Simulation summary

| formula | space group | case | method | remark | result | expt. |
|---|---|---|---|---|---|---|
| Mn4Nb5Ru(110) | No. 123 | 4.3 Å thick layer | DFT (PBEsol) | - | density of states within about 0.2 eV of the Fermi level 1.180 states/eV per atom; spin polarisation near the Fermi level -23.42 %; largest spin moment on one atom 1.680 μB | - |
| lanthanum diselenide | No. 14 | bismuth-on-selenium substitution (next to 1 Se), on 1 of 16 sublattice sites | DFT (r2SCAN) | doubtful | net spin moment of the cell 0.110 μB; largest spin moment on one atom 0.025 μB | - |
| ordered Ca4Mg0.5Zn2.5 | No. 38 | - | GAM | doubtful: it includes the strain energy of another functional's geometry | energy of mixing from Ca4Mg3 and Ca4Zn3 in the I4/mmm structure -0.895 meV/atom | - |
| Ir2La3PtSn3(10-10) | No. 189 | 6.5 Å thick layer | DFT (PBEsol) | - | density of states within about 0.2 eV of the Fermi level 0.662 states/eV per atom | - |
| thallium cobalt trichloride | No. 194 | - | DFT (r2SCAN) | - | largest spin moment on one atom 2.616 μB | - |
| BNi2Pd(001) | No. 63 | 6.6 Å thick layer | optB88-vdW | - | calculated band gap 0.0 eV | - |
| tin | No. 63 | - | hybrid DFT (HSE06) | - | volume 38 Å³/atom | Sn (I41/amd): volume = 27.06 Å³/atom (298 K, diffraction) |
| GaPt3Sr4 | No. 25 | neutral gallium-on-platinum antisite defect (next to 2 Ga), cell size N_atoms = 32 | DFT (PBEsol) | - | density of states within about 0.4 eV of the Fermi level 0.482 states/eV per atom | - |
| SrZnF4 | I41/a | (001) surface, 5.8 Å film | DFT (PBEsol) | - | electron affinity 2.9 eV | - |
| Ta4Nb4AsP7 | Cm | Zr substituting for Ta (site 2 of 4), 1 in 8 | DFT (PBEsol) | - | substitution energy -0.4 eV | - |
| 2H-molybdenum disulfide | No. 194 | yttrium-on-molybdenum substitution, on 1 of 8 sublattice sites | rVV10 | doubtful: the moment doesn't fit the electron count, so bands are partly filled on this k-mesh | calculated gap between filled and empty levels 0.000 eV | - |
| Ge6Nb2Ta(001) | No. 21 | 20.2 Å thick layer | r2SCAN+D3(BJ) | - | work function 4.3 eV | - |
| ordered Mg0.5Cd0.25Hg0.25Se | No. 156 | - | DFT (PBEsol) | - | elastic constant C13 35.69 GPa; elastic constant C33 73.59 GPa; elastic constant C44 12.67 GPa; Poisson's ratio (Hill average) 0.368; longitudinal speed of sound in a polycrystal 3.642 km/s; transverse speed of sound in a polycrystal 1.666 km/s | - |
| HfV8W3 | No. 156 | neutral hafnium-on-vanadium antisite defect (site 1 of 4), 36-atom cell, μi = μi(pure element) | hybrid DFT (HSE06) | doubtful: it includes the strain energy of another functional's geometry | formation energy 1.6 eV | - |
| bismuth sulfide(0001) | No. 167 | 9.3 Å thick layer | hybrid DFT (HSE06) | - | calculated smallest direct gap 1.846 eV | Bi2S3 (Pnma): smallest direct gap = 1.7 eV (electrodeposited film) |
| Ta6WZr | No. 200 | - | DFT (r2SCAN) | - | lattice constant a 5.301 Å; density 15.17 g/cm³; mean distance to the nearest neighbour 2.696 Å; mean distance from Zr to its 12 nearest neighbours 2.973 Å | - |